First-principles data

crystal  symmetry  case  functional  calculated energy gap [eV]  measured
SrRhGa (101) surface  P4/nmm  film thickness 7.5 Å  r2SCAN+SOC  0.00  -
La2ZnIrO6  P21/c  (010) surface, 5.7 Å film  HSE12s  2.02  -
Sc₈AlInSe₂S₄  C2/m  -  HSE06  0.00  -
Ni₄Al  I4/m  -  HISS  0.00  -
Cs₂ThCl₆  Fm-3m  -  HSEsol  6.51  -
Mn₂Sn₃O₈ (100) surface  C2/m  film thickness 10.0 Å  HSE12s  2.98  -
TaNbMoMn  P4mm  -  HSE06  0.00  -
Ra₂Sn (111) surface  Fm-3m  film thickness 4.9 Å  HSEsol  0.20  -
Sb₄SiSe₈  F-43m  -  TPSSh  1.07  -
In4AsPSb2  I-4  -  HSE06  0.49  -
beta-PbO  Pbcm  -  evGW0@PBEsol  2.69  band gap = 2.8 eV (massicot)
InGaTe₃ (001) surface  P2₁/c  film thickness 5.5 Å  HSE06  2.16  -
SrGeTeO6  P312  (11-20) surface, 10.2 Å film  HSE12s  3.95  -
Cs₂SrGe₂Se₄  C2/m  -  HSE06  1.23  -
La₃Pt₃InSn₂  Amm2  -  BEEF-vdW  0.00  -
UAsS (100) surface  P4/nmm  film thickness 9.5 Å  HISS  0.00  bulk UAsS (P4/nmm): band gap = 0 eV (a metal, no gap)
CuPd₆AuSn₄  P-3m1  -  HSEsol  0.00  -
ordered In₀.₅Al₀.₅S (100) surface  I4/mcm  film thickness 3.9 Å  LDA  0.49  -
SrCuInSe₃ (001) surface  P2₁/m  film thickness 17.0 Å  HSE12  1.36  -
BaEu₂NiO₅ (100) surface  Immm  film thickness 5.7 Å  PBEsol  0.00  -
SrLaIn  -  thin film exposing the (10-10) face, approximately 10 Å thick  HSEsol  0.00  -
SrIrNiZn  R3m  -  HSE06  0.00  -
Al₃GaS₄F₄  P3m1  -  rVV10  3.25  -
Ca₃SnSe₄ (110) surface  P4/mmm  film thickness 5.9 Å  LDA  1.77  -
MgHfZn  P4/nmm  -  r²SCAN  0.00  -
ReOF₂  C2/m  atomically thin sheet, number of layers: 1  HSE06  0.00  -
Sr2Ca2Zn3  R-3m  (10-11) surface, 8.9 Å film  HSE06  0.00  -
CaPd₄Ga₆  P-6m2  -  HSE06  0.00  -
HfTiSi (101) surface  P4/nmm  film thickness 9.9 Å  AM05  0.00  -
Ag2GeS2Se  Cmc21  -  vdW-DF3-opt2  0.36  -
TaNbWSi₆ (100) surface  Fmm2  film thickness 9.2 Å  HSE06  0.00  -
Cs2ThI6  -  (111) film, about 14 Å thick (on the ordered crystal's own axes)  HSE12  4.30  -